Simulation summary

ordered Sn0.125Ge0.125Si0.75O2 (C2) (under biaxial strain of +1% in the (010) plane) was studied in rigid-ion Morse (force field), where its volume equals 15.2 Å3/atom. Within PBEsol, zinc-blende gallium arsenide (F-43m) (under biaxial strain of -1% in the (110) plane) (remark: without LO-TO splitting) is found to have a maximum zone-center phonon frequency (no LO-TO splitting) of 270 1/cm. Measurements on unstrained GaAs (F-43m) find a highest zone-centre phonon of 269 cm⁻¹ (far-infrared ellipsometry).